PBEsol gives TaCr4C5 [R-3m] (spins ferromagnetic) a cell volume per atom of 9 Å3/atom. PBE+D3(BJ) gives Ga$_2$SeTe [P$\bar{3}$m1, #164] ((0001) biaxial strain, ε = -2%) a cell volume per atom of 26 Å3/atom. r2SCAN+rVV10 gives AlBGa$_2$N$_4$ [Cm, #8] a cell volume per atom of 10 Å3/atom. When unstrained ScN (Fm-3m) is measured, the volume is 11.39 Å³/atom (diffraction). PBEsol predicts that rock-salt ScN [Fm-3m] (+4.5% biaxial strain in the (001) plane) has a cell volume per atom of 12 Å3/atom. LAK gives AlAsGaIn$_2$N$_3$ [Amm2, #38] (remark: doubtful: the cell isn't fully relaxed) a cell volume per atom of 16 Å3/atom. Measurements on Tl2MnGeTe4 (I-42m) find a volume of 30.70 Å³/atom (175 K, diffraction). PET-OMat-S (machine-learned potential) predicts that Tl2MnGeTe4 [I-42m] has a cell volume per atom of 33 Å3/atom. PBEsol predicts that Ag$_2$Sn$_2$SrZr [R3m, #160] has a cell volume per atom of 25 Å3/atom. PBEsol gives Cl$_3$PY$_2$ [P4/mmm, #123] a cell volume per atom of 26 Å3/atom. r²SCAN predicts that C$_4$Hf$_3$Ti$_3$ [P3m1, #156] has a cell volume per atom of 14 Å3/atom. When Br3Li6N (Fm-3m) at ambient pressure is measured, the volume is 17.59 Å³/atom (diffraction). SevenNet-0 (machine-learned potential) gives Br$_3$Li$_6$N [Fm$\bar{3}$m, #225] (under 16 GPa pressure) a cell volume per atom of 13 Å3/atom. Experimentally, SiO2 (P3221) has a volume of 12.56 Å³/atom (298 K, diffraction). PBE gives SiO2 [I41/amd] a cell volume per atom of 9 Å3/atom. PBE predicts that AgF$_6$GeRb [P3m1, #156] (uniaxially strained by +0.8% along [0001]) has a cell volume per atom of 17 Å3/atom. CHGNet 0.3.0 (machine-learned potential) predicts that Ge$_4$HfSi$_4$Ti$_2$Zr [C222, #21] (uniaxially strained by -0.75% along [010]) has a cell volume per atom of 17 Å3/atom. PBEsol predicts that L12 Au$_3$Ni (uniaxially strained by -1.5% along [110]) has a cell volume per atom of 16 Å3/atom. PET-MAD-S 1.6 (machine-learned potential) gives Sn7Si [Cm] (-1.5% biaxial strain in the (001) plane) a cell volume per atom of 33 Å3/atom. PBE predicts that Fe$_4$MnSi$_3$ [Amm2, #38] has a cell volume per atom of 12 Å3/atom.